Within MACE-MPA-0 (machine-learned potential), Mg₂GeSiO₆ in Cc is found to have a volume of 11.0 Å³/atom.
A two-dimensional structure of PtSn₂S₆ was studied in PBEsol (remark: without LO-TO splitting), where its highest zone-center phonon equals 340 cm-1.
IrMo in Pm3̄m was studied in PBEsol, where its volume equals 15.1 Å³/atom. Experimentally, IrMo (Pmma) has a volume of 14.64 Å³/atom (diffraction).
Within PET-OMat-S (machine-learned potential), Al₆Ni₄RuIr in I4mm is found to have a shear modulus (Hill average) of 76.48 GPa, a Young's modulus (Hill average) of 200.2 GPa, an elastic constant C11 of 297.0 GPa, an elastic constant C12 of 72.33 GPa, an elastic constant C13 of 154.7 GPa and an elastic constant C33 of 215.9 GPa.
Within SevenNet-l3i5 (machine-learned potential), InVNbC in P3̄m1 is found to have an elastic constant C44 of 60.33 GPa, a Poisson's ratio (Hill average) of 0.335, a longitudinal speed of sound in a polycrystal of 5.781 km/s, a transverse speed of sound in a polycrystal of 2.879 km/s and an elastic Debye temperature of 391.0 K.
Ti5Co6Ni in Immm (at 4.5 GPa) was studied in PET-MAD-S 1.6 (machine-learned potential), where its volume equals 12.0 Å³/atom.
NbTaC₂ in P6̄m2 was studied in LDA (remark: doubtful), where its mean Fermi velocity equals 4.477 10⁵ m/s.
Within PBEsol, CoRhTiGe in R3m (+0.8% biaxial strain in the (0001) plane) is found to have a volume of 13.2 Å³/atom.
Sn₂VTiS₈ in P2/m (+2% biaxial strain in the (001) plane) was studied in MS-PBEl, where its magnetic moment equals 0.08 μB/atom.
Zn₂PAs₃ in Cmc2₁ was studied in PBE0, where its computed band gap equals 1.48 eV.
Within HSE06, Ba2AlBiO6 in Fm-3m is found to have a computed smallest direct gap of 1.384 eV.
Within HSE06, AgTlCoCl4 in I-4 (spins 120° spiral) is found to have a computed band gap of 3.83 eV.
Within PBEsol, Ni₂Mg₂Si₃ in C2/m (at 4 GPa) is found to have a volume of 13.4 Å³/atom.
Within HSE06, RbSbF₄ in C2 (on the lattice of CsSbF4) (remark: doubtful) is found to have a hole mass (harmonic mean over directions) of 8.778 m_e.
BiLi₅O₅ in C2/m was studied in PBEsol+D3(BJ) (remark: doubtful: it includes the strain energy of another functional's geometry), where its formation energy equals -1.74 eV/atom.
BiSnAg₂Te₄ in P2/m was studied in PET-MAD-S 1.6 (machine-learned potential), where its volume equals 29.0 Å³/atom.
BiLa₂Te in Cmme was studied in PBEsol, where its longitudinal speed of sound in a polycrystal equals 3.553 km/s, its transverse speed of sound in a polycrystal equals 1.940 km/s and its elastic Debye temperature equals 198.9 K.
Within LDA, Ir₆CrSc in P4/mmm is found to have an elastic constant C33 of 510.1 GPa, an elastic constant C44 of 259.8 GPa, a Poisson's ratio (Hill average) of 0.257, a longitudinal speed of sound in a polycrystal of 5.566 km/s, a transverse speed of sound in a polycrystal of 3.182 km/s and an elastic Debye temperature of 438.6 K.
corundum-type Mg4Ta2O9 in P-3c1 (-2% biaxial strain in the (11-20) plane) was studied in SevenNet-l3i5 (machine-learned potential), where its volume equals 10.8 Å³/atom. When unstrained Mg4Ta2O9 (P-3c1) is measured, the volume is 10.82 Å³/atom (diffraction).
Within PBEsol, L10 FePd (remark: not the ground state) is found to have a volume of 13.1 Å³/atom.
Within HSE06, Y₄NO₃ in Pm3̄m is found to have a formation energy of -2.65 eV/atom.
Within PET-OMat-S (machine-learned potential), Ga₂Mn₂Y₂B in C2/m is found to have a shear modulus (Hill average) of 41.81 GPa, a Young's modulus (Hill average) of 107.8 GPa, a Poisson's ratio (Hill average) of 0.290, a longitudinal speed of sound in a polycrystal of 4.858 km/s, a transverse speed of sound in a polycrystal of 2.643 km/s and an elastic Debye temperature of 339.0 K.
C₄Cl₃CoO₄Ge in R3 (at 1.5 GPa) was studied in r²SCAN+D3(BJ) (remark: doubtful), where its hole mass (harmonic mean over directions) equals 7.207 m_e.
Mn3NiS6 in R-3 was studied in PBEsol, where its magnetic moment equals 0.78 μB/atom.
Ta₄Au₃Co in P3̄m1 was studied in PET-OMat-S (machine-learned potential), where its lowest optical phonon at the zone centre (negative if imaginary) equals 40.17 cm⁻¹.
Ir₆MoTa in P6̄m2 was studied in MACE-MPA-0 (machine-learned potential) (remark: without LO-TO splitting), where its highest zone-center phonon equals 186 cm-1.
Si₄CSn₃ in R3m (at 1 GPa) was studied in PBEsol, where its volume equals 22.4 Å³/atom.
Within r2SCAN, ScInPbBr6 in P312 is found to have an elastic Debye temperature of 104.0 K.
Within HSE06, KNaBi2Ti4O12 in Amm2 is found to have a lattice constant a of 7.571 Å, a lattice constant b of 7.566 Å, a lattice constant c of 9.148 Å, a density of 5.473 g/cm³ and a mean distance to the nearest neighbour of 1.950 Å.
Within HSEsol, CoPSe in P21/c is found to have a computed smallest direct gap of 1.478 eV.
Within HSE06, Ag₃Cd in P6₃/mmc (+1.5% biaxial strain in the (0001) plane) is found to have a computed band gap of 0.00 eV.
BaCu3O4 in Pm-3n was studied in SevenNet-l3i5 (machine-learned potential), where its formation energy equals -0.89 eV/atom.